Computed values

Crystal; Space group; Case; Method; Remark; Result; experimental value
As4P3I3; -; freestanding sheet, in-plane ε_xx = ε_yy = +2%; HSE06@PBE; -; theoretical VBM–CBM gap 0.5 eV; -
Pt2Ge (platinum germanide); #194; -; rev-vdW-DF2; -; DOS near E_F (about ±0.2 eV) 0.594 states/eV per atom; -
HfS2; -; sheet, +3% uniaxial strain in its plane, at right angles to a shortest lattice vector; r2SCAN+rVV10; without LO-TO splitting; highest phonon wavenumber at q = 0 (without LO–TO splitting) 323 1/cm; -
LiRuPb2 intermetallic; #225; -; GGA-PBEsol; without LO-TO splitting; highest phonon wavenumber at q = 0 (without LO–TO splitting) 266 1/cm; -
NbWSi2; Pmmm; at 3 GPa; r²SCAN; -; "DOS near E_F (about ±0.2 eV) 0.520 states/eV per atom; average Fermi velocity 6.873 10⁵ m/s"; -
ordered Ga0.75Al0.25P0.25Sb0.75; #1; in the unit cell of Ga3AlPAs3; GGA-PBE; -; "average nearest-neighbor distance 2.394 Å; mean Sb-site bond distance (CN = 4) 2.520 Å"; -
PbSi4Ge5; #44; -; GGA-PBE; -; E_form 0.1 eV atom⁻¹; -
α-quartz GeO2; #154; -1.5% uniaxial strain parallel to [1-100]; rigid-ion Morse (force field); -; V/N 16 Å³/atom; unstrained GeO2 (P3121): volume = 13.54 Å³/atom (298 K, diffraction)
damiaoite (In2Pt); -; (001)-plane biaxial strain: -1%; r²SCAN; -; theoretical VBM–CBM gap 0.0 eV; -
PdCoNi2; F-43m; -; SevenNet-l3i5 (machine-learned potential); -; V/N 12 Å³/atom; -
α-cristobalite SiO2; P41212; +1% biaxial strain in the (100) plane; GGA-PBEsol; -; V/N 15 Å³/atom; unstrained SiO2 (P41212): volume = 14.36 Å³/atom (301 K, diffraction)
ScSbSe2Te; -; freestanding sheet, in-plane ε_xx = ε_yy = +1%; MACE-MPA-0 (machine-learned potential); -; "E_strain 1.523 meV atom⁻¹; average in-plane stress (tensile positive) 0.836 N/m"; -
MgLa2WO6 (magnesium lanthanum tungsten oxide); #148; -; SevenNet-l3i5 (machine-learned potential); -; V/N 13 Å³/atom; -
Ba2CeWS6 (barium cerium tungsten sulfide); #123; -; SevenNet-0 (machine-learned potential); -; V/N 26 Å³/atom; -
MoAs (molybdenum arsenide); #194; -; GGA-PBEsol; -; V/N 16 Å³/atom; -
ordered Mg0.25Cd0.75S; #38; uniaxial strain ∥ [001]: -4.5%, transverse dimensions constant; LDA; -; "E_strain 12.57 meV atom⁻¹; uniaxial tensile stress (negative in compression) -3.907 GPa"; -
Ge3SSeTe; #156; -; PET-OMat-S (machine-learned potential); -; lowest zone-center optical phonon frequency (negative if imaginary) 49.50 1/cm; -
ScBi2RuO6; R3; -; PET-OMat-S (machine-learned potential); -; "G_VRH 44.43 GPa; Hill-averaged Young's modulus 117.9 GPa; elastic constant C11 201.1 GPa; elastic constant C12 122.7 GPa; elastic constant C13 80.69 GPa; elastic constant C33 118.2 GPa"; -
Pb2GaTaN4 (lead gallium tantalum nitride); #99; under an applied pressure of 9 GPa; HSE06@PBE; -; theoretical VBM–CBM gap 1.0 eV; -
ordered Sn1.5Ge0.5C; #119; -; r2SCAN+D3(BJ); doubtful; DOS near E_F (about ±0.2 eV) 0.074 states/eV per atom; -
Mg5S3Se2; R3m; -; MACE-MPA-0 (machine-learned potential); -; "G_VRH 16.84 GPa; Hill-averaged Young's modulus 45.49 GPa; Poisson's ratio (Hill) 0.351; longitudinal sound velocity v_l (polycrystalline) 5.396 km s⁻¹; transverse sound velocity v_t of the polycrystalline aggregate 2.588 km s⁻¹; Debye temperature from elastic wave velocities 297.1 K"; -
Ga2AlPAs2; #44; -; GGA-PBEsol; -; E_form -0.4 eV atom⁻¹; -
MnGa2O4 (manganese gallium oxide); #227; -; GGA-PBEsol; -; V/N 11 Å³/atom; -
Ba2SbTaO6; #123; -; MACE-MPA-0 (machine-learned potential); without LO-TO splitting; highest phonon wavenumber at q = 0 (without LO–TO splitting) 654 1/cm; -
LiFeF4; I41/amd; at 2.5 GPa; mBJ; not the ground state; magnetization M 0.8 μB/atom; -
ordered Sc0.5Ga0.5N; #164; -; PET-OMAD-S (machine-learned potential); -; V/N 10 Å³/atom; -
BiSb3Te6; R3m; +1.5% biaxial strain in the (010) plane; PBE+D3(BJ); -; "lattice constant c 60.74 Å; density 6.819 g/cm³; average nearest-neighbor distance 3.051 Å; d_min(Bi–first shell) 3.061 Å; maximum distance from Bi to its first-shell neighbors 3.259 Å"; -
Ca3SnI8 (calcium tin iodide); #156; (0001)-plane biaxial strain: -1%; GLLB-SC; -; theoretical lowest direct band-gap energy E_dir 3.519 eV; -
ordered Ge0.25Si0.75; #42; -; GGA-PBE; -; E_form 0.1 eV atom⁻¹; -
ordered Ba0.5Ca0.5Hf0.5Ti0.5O3; #82; -; HSE; -; theoretical VBM–CBM gap 4.4 eV; -
marcasite FeS2; -; +0.8% uniaxial strain parallel to [001]; GW (G₀W₀@PBE); -; theoretical VBM–CBM gap 0.6 eV; -
InI (indium iodide); -; freestanding sheet; PET-OMAD-S (machine-learned potential); without LO-TO splitting; highest phonon wavenumber at q = 0 (without LO–TO splitting) 101 1/cm; -